Q: What does HSE06+D3(BJ) give for Tl2Ga2S3Se [R3m]?
A: The calculated Eg^dir is 0.832 eV.

As measured, InS (Pnnm) at ambient pressure has a volume of 23.29 Å³/atom (diffraction).
Q: What does PET-OMAD-S+D3(BJ) (machine-learned potential) give for InS [P63/mmc] (at 4 GPa)?
A: The average volume per atom is 22.8 A^3/atom.

Q: What does DFT-r2SCAN give for Co3Pd2Si5 [P4/mmm]?
A: The calculated VBM–CBM gap is 0.00 eV.

Task: estimate the PET-OMat-S (machine-learned potential) result for MgCoCu2B [P4/mmm].
Answer: bulk modulus B 131 GPa

Task: estimate the r2SCAN+D3(BJ) result for C2N2O3 [Pnma].
Answer: calculated density 1.720 g/cm^3, mean NN distance 1.242 Å, length of lattice vector a 7.187 Å, b-axis lattice constant 12.19 Å, c lattice constant 4.409 Å and O-site bond distance averaged over the first neighbor shell 1.384 Å

Q: What does DFT (LDA) give for ordered HfS1.25Te0.75 [P3m1]?
A: The N(E) within ~0.4 eV of EF is 0.248 states/eV per atom.

Task: estimate the GLLB-SC result for CsPbCO3H [P-6m2] (at 3 GPa).
Answer: directionally averaged hole effective mass (harmonic mean) 0.257 mₑ

Task: estimate the DFT-r2SCAN result for K6Na6BiSb3 [Cm].
Answer: average volume per atom 36.0 A^3/atom

Q: What does vdW-DF-cx give for FePd [R-3m]?
A: The average volume per atom is 13.3 A^3/atom.

Q: What does DFT-PBEsol give for GeSi8C [R3m]?
A: The bulk modulus B is 96 GPa.

Q: What does DFT-r2SCAN give for V4RhPt [F-43m] (biaxially strained by +2.4% in the (001) plane)?
A: The average volume per atom is 13.6 A^3/atom.

Q: What does vdW-DF-C09 give for Li2SiTe3 [Imm2] (remark: without LO-TO splitting)?
A: The ω_max(Γ) is 388 1/cm.